Simulation summary

Task: estimate the HSE12s result for LuVO4 in No. 15.
Answer: computed max. energy gap near E_F 4.647 eV and computed E_gap (HOMO-LUMO) 4.647 eV
Experimentally, LuVO4 (I41/amd) has a band gap of 3.76 eV (optical absorption).

Q: What does DFT-PBEsol give for Sr2BaBN3 in No. 123?
A: The volume is 18.6 Å3/atom.

Task: estimate the PET-OMat-S (machine-learned potential) result for Ti5CrRh4 in No. 123.
Answer: volume 14.7 Å3/atom

Q: What does DFT-r2SCAN give for a (100)-oriented surface of ScMnGe in No. 129 (thickness t = 9.5 Å) (remark: doubtful)?
A: The work function is 3.74 eV.